Computed values

Q: What does AM05 give for rhombohedral YTlSe₂ (space group R3̄m)?
A: The volume is 29 A^3/atom.

Task: estimate the revPBE result for W3Nb (space group Pm-3m).
Answer: volume 17 A^3/atom

Task: estimate the DFT (PBEsol) result for TaMo3 (space group Cmmm).
Answer: volume 16 A^3/atom

Task: estimate the PBE+D3 result for rocksalt strontium selenide.
Answer: formation energy -2.1 eV atom⁻¹
Experiment gives SrSe (Fm-3m) a formation enthalpy of -385.8 kJ/mol, or -1.999 eV/atom (298 K).

Q: What does PET-OMAD-S (machine-learned potential) give for HgZnS2 (space group R3m)?
A: The volume is 22 A^3/atom.

Q: What does SCAN give for rhombohedral perovskite lanthanum aluminate (at 9 GPa)?
A: The volume is 10 A^3/atom.
When LaAlO3 (R-3c) at ambient pressure is measured, the volume is 10.85 Å³/atom (diffraction).

Q: What does r2SCAN meta-GGA give for hexagonal lanthanum monotelluride (LaTe) (space group P6₃/mmc)?
A: The ρ is 6.325 g/cm^3, the average distance from each atom to its closest neighbor is 3.277 Å, the length of lattice vector a is 4.488 Å, the c lattice constant is 8.022 Å and the mean distance between the tellurium site and the 6 closest atoms is 3.277 Å.
Experiment gives LaTe (cubic, Fm-3m) a density of 6.68 g/cm³ (theoretical density).

Task: estimate the DFT (PBEsol) result for TiTaRu2 (space group P4/mmm).
Answer: θD from elastic constants 348.9 K

Q: What does GFN1-xTB (tight binding) give for cubic titanium carbide (at 12 GPa)?
A: The volume is 9 A^3/atom.
Experiment gives TiC (Fm-3m) at ambient pressure a volume of 10.13 Å³/atom (diffraction).

Q: What does PET-OMAD-S (machine-learned potential) give for B2 nickel monoaluminide?
A: The Voigt–Reuss–Hill shear modulus is 61.54 GPa, the aggregate Young's modulus Y (VRH) is 163.1 GPa, the Poisson's ratio (Hill) is 0.325, the speed of sound (longitudinal, polycrystalline) is 6.262 km s⁻¹, the polycrystalline transverse sound velocity is 3.186 km s⁻¹ and the θD from elastic constants is 467.8 K.
Experimentally, it has a shear modulus of 71.5 GPa (polycrystal, 295 K), a Young's modulus of 206 GPa (B2) and a Poisson's ratio of 0.313 (298 K).

Task: estimate the r2SCAN meta-GGA result for tetragonal Ti₂PtAl (space group P4/mmm).
Answer: formation energy -0.7 eV atom⁻¹

Task: estimate the DFT-LDA result for tetragonal InB₃P₄ (space group I4̄2m).
Answer: polycrystalline transverse sound velocity 4.952 km s⁻¹ and θD from elastic constants 675.7 K